{"formula": "MgSnO3", "sg": "R32", "xc": "SevenNet-l3i5 (machine-learned potential)", "energy of formation [eV/atom]": -2.1}
{"formula": "δ-WN", "sg": "P-6m2", "case": "+1.5% uniaxial strain along [11-20]", "xc": "MACE-MPA-0 (machine-learned potential)", "lowest optical phonon at the zone centre (negative if imaginary) [cm⁻¹]": 458.8}
{"formula": "CaPb3I8", "case": "two-dimensional structure, +3% biaxial strain in its plane", "xc": "PET-MAD-S 1.6 (machine-learned potential)", "remark": "without LO-TO splitting", "top optical phonon [cm-1]": 162}
{"formula": "TaMnB4", "sg": "R3m", "case": "+1% biaxial strain in the (0001) plane", "xc": "DFT-PBEsol", "lattice constant a [Å]": 3.025, "lattice constant c [Å]": 19.97, "density [g/cm³]": 8.785, "mean distance to the nearest neighbour [Å]": 1.915, "shortest distance from B to its first shell of neighbours [Å]": 1.747, "longest distance from B to its first shell of neighbours [Å]": 2.036}
{"formula": "ordered W0.5Mo0.5N", "sg": "P3m1", "case": "+0.75% biaxial strain in the (0001) plane", "xc": "DFT-PBE", "strain normal to the (0001) plane [%]": -0.463}
{"formula": "purple plague (AuAl2)", "case": "+1% uniaxial strain along [111], other dimensions held", "xc": "PET-OMAD-S (machine-learned potential)", "remark": "without LO-TO splitting", "top optical phonon [cm-1]": 255}
{"formula": "α-lithia", "case": "+2.4% biaxial strain in the (001) plane", "experimental value": "unstrained Li2O (Fm-3m): optical gap = 6.6 eV (optical absorption)", "xc": "DFT-PBEsol", "computed band gap [eV]": 4.7}
{"formula": "Cd2MgSe3", "sg": "P3m1", "xc": "PET-OMAD-S (machine-learned potential)", "shear modulus (Hill average) [GPa]": 13.48, "Young's modulus (Hill average) [GPa]": 37.06, "elastic constant C11 [GPa]": 72.01, "elastic constant C12 [GPa]": 40.86, "elastic constant C13 [GPa]": 35.87, "elastic constant C33 [GPa]": 74.37}
{"formula": "tungsten triselenide", "sg": "P6/mmm", "xc": "DFT (r2SCAN)", "density of states within about 0.4 eV of the Fermi level [states/eV per atom]": 0.673}
{"formula": "double perovskite Cs2AgGaBr6", "sg": "Fm-3m", "xc": "HSEsol", "computed smallest direct gap [eV]": 0.951}
{"formula": "ScNbP2I2", "sg": "Pm", "xc": "PET-OMAD-S+D3(BJ) (machine-learned potential)", "shear modulus (Hill average) [GPa]": 18.77, "Young's modulus (Hill average) [GPa]": 46.88, "Poisson's ratio (Hill average)": 0.249}
{"formula": "Cr4GaInC2", "sg": "P-6m2", "case": "on the lattice of Cr4GaAlC2", "xc": "DFT-PBEsol", "mean distance to the nearest neighbour [Å]": 2.108, "mean distance from the In site to its 12 nearest neighbours [Å]": 2.786}
{"formula": "Ca3Hf3Cd2C2", "sg": "P-4m2", "xc": "DFT (LDA)", "density of states within about 0.2 eV of the Fermi level [states/eV per atom]": 0.876}
{"formula": "BiSbSTe2", "case": "sheet", "xc": "DFT-PBE", "remark": "doubtful", "ionization energy [eV]": 5.3}
{"formula": "ScAuGe", "sg": "P4222", "xc": "DFT-PBE", "energy of formation [eV/atom]": -0.3}
{"formula": "3C-silicon carbide", "experimental value": "volume = 10.35 Å³/atom (diffraction)", "xc": "PW91", "volume [Å³/atom]": 11}